First-principles data

According to rev-vdW-DF2, CrTaS4 (P-6m2) (P = 1 GPa) has a theoretical Eg of 0.00 eV.
According to DFT (r2SCAN), Co3Zn2O8 (P6_3mc) has a magnetization M of 0.23 μB/atom.
According to DFT (LDA), K2PbPBr (Cmmm) has a V/N of 32.1 A^3/atom.
At the SevenNet-0 (machine-learned potential) level, Mg2SnSiO6 (R3) (+1.5% (0001) biaxial strain) shows a V/N of 10.6 A^3/atom.
At the PW91 level, wurtzite SnC (P6_3mc) shows a theoretical minimum direct band gap of 0.778 eV.
According to DFT-PBE, Co2WReO8 (P2) has a V/N of 10.9 A^3/atom.
According to DFT (LDA), ordered Ge0.3Si0.7 (Cm) (+4.5% shear deformation between [001] and [010]) has an average nearest-neighbor distance of 2.344 Å, a smallest first-neighbour distance of silicon of 2.335 Å and a first-shell Si bond distance (max.) of 2.388 Å.
At the rVV10 level, GaBNP (P-6m2) shows an average electron effective mass of 0.25 m_e.
At the PBE+U level, EuPd2As2 (P4/mmm) shows a V/N of 20.4 A^3/atom.
At the RPBE level, Pb2RuTiO6 (I4/m) shows a density of states within about 0.2 eV of the Fermi energy of 0.290 states/eV per atom, an electron spin polarization in an energy window around EF of -64.30 % and a largest local spin magnetic moment μ_spin of 1.298 Bohr magnetons.
According to DFT-PBE, ZrCoP (Pnma) has an a of 6.337 Å, a b of 3.697 Å and a lattice constant c of 7.152 Å.
According to DFT-PBE, Hf2VCN2 (Immm) (remark: doubtful) has an enthalpy of formation of -1.26 eV per atom.
According to revPBE+D3(BJ), Cs2LuAgI6 (Fm-3m) (+1.5% shear deformation between [110] and [001]) has a strain energy per atom of 0.056 meV/atom and a shear stress component of 0.075 GPa.
According to DFT (r2SCAN), TiW4Ru5 (P4/mmm) (on the lattice of TiNb4Ru5) (remark: doubtful) has a density of states within about 0.2 eV of the Fermi energy of 1.194 states/eV per atom.
At the DFT (r2SCAN) level, fcc Pt shows a V/N of 15.4 A^3/atom. When it is measured, the volume is 15.08 Å³/atom (diffraction).
According to rVV10, SnAsBr (P3m1) (remark: doubtful: the cell is unstable against strain in DFT) has a c11 of 5.15 GPa, a c12 of 82.61 GPa, a c13 of 21.84 GPa, a c33 of 33.81 GPa and a c44 of -43.46 GPa.
According to DFT-PBEsol, In2CTe (R3m) (+1% (0001) biaxial strain) has a V/N of 24.8 A^3/atom.
According to PBEsol0, ordered PbSe0.5Te0.5 (R-3m) (+1% (0001) biaxial strain) has a theoretical Eg of 1.49 eV. Measurements on unstrained PbSe0.5Te0.5 (alloy, Fm-3m) find a band gap of 0.3 eV (300 K, optical gap).
At the PBE+U level, RbKVF5 (C2/m) shows an enthalpy of formation of -3.20 eV per atom.
At the PET-OMAD-S (machine-learned potential) level, PbGe (F-43m) (uniaxial strain ε = +0.8% along [111]) shows a V/N of 31.7 A^3/atom.
At the SevenNet-l3i5 (machine-learned potential) level, Ba2RuPbO6 (P4/mmm) shows a lowest zone-center optical phonon frequency (negative if imaginary) of -98.30 cm-1.
At the DFT-PBE level, ZnS (P6_422) shows a V/N of 18.2 A^3/atom. In the lab, ZnS (16-layer polytype, P63mc) shows a volume of 19.78 Å³/atom (diffraction).
At the DFT (LDA) level, Al4PAs2Sb (R3m) shows a theoretical Eg of 0.47 eV.
At the SCAN level, Au2In (Amm2) shows a density of states within about 0.2 eV of the Fermi energy of 0.262 states/eV per atom.